| formula | space group | functional | magnetic moment [μB/atom] | experiment |
|---|---|---|---|---|
| Tl3Ca4O9 | C2/m | DFT-r2SCAN | 0.1 | - |
| LaP5 (lanthanum pentaphosphide) | P2_1/m | DFT-r2SCAN | 0.0 | - |
| inverse Heusler Fe2CoSi | F-43m | DFT-r2SCAN | 1.3 | saturation moment per atom 1.3 μB (polycrystal, 1.8 K, SQUID magnetometry) |
| Ba2Mn2Bi2O | P6_3/mmc | DFT-r2SCAN | 0.0 | - |
| CaGe2 (calcium digermanide) | P-3m1 | DFT-r2SCAN | 0.0 | - |
| Ba3Si2As4 | C2/c | DFT-HSE06 | 0.0 | - |
| benitoite-type barium zirconium silicate | - | DFT-r2SCAN | 0.0 | - |
| In2TeS4 | I4/m | HSEsol | 0.0 | - |